{"formula": "zinc-blende AlAs", "sg": "F-43m", "case": "(110) surface, 10.1 Å film", "experimental value": "bulk AlAs (F-43m): band gap = 2.15 eV (300 K)", "xc": "GGA-PBE", "theoretical band gap [eV]": 0.81}
{"formula": "WMoS2Se2", "sg": "P-6m2", "experimental value": "WMoS2Se2 (alloy, P63/mmc): optical gap = 1.74 eV (nanostructure, UV-Vis absorbance)", "xc": "DFT-LDA", "theoretical band gap [eV]": 0.86}
{"formula": "PtNiGeSi", "sg": "P4mm", "case": "(110) surface, 7.1 Å film", "xc": "revPBE", "theoretical band gap [eV]": 0.00}
{"formula": "LaAg2", "sg": "Imma", "xc": "GGA-PBEsol", "theoretical band gap [eV]": 0.00}
{"formula": "stishovite (SiO2)", "sg": "P42/mnm", "case": "(110) surface, 5.9 Å film", "experimental value": "bulk SiO2 (P42/mnm): optical gap = 8.75 eV (single crystal, 290 K, optical absorption threshold)", "xc": "HSE06@PBE", "theoretical band gap [eV]": 6.25}
{"formula": "BiSbTe3", "sg": "C2/m", "case": "sheet, 2 layers", "xc": "vdW-DF2", "theoretical band gap [eV]": 0.57}
{"formula": "Sr2FeH6", "sg": "Fm-3m", "case": "(111) surface, 4.3 Å film", "xc": "HSE06 hybrid DFT", "remark": "doubtful", "theoretical band gap [eV]": 2.57}
{"formula": "Mn3FeTe4", "sg": "P-3m1", "case": "(10-10) surface, 10.6 Å film", "xc": "GGA-PBEsol", "theoretical band gap [eV]": 0.00}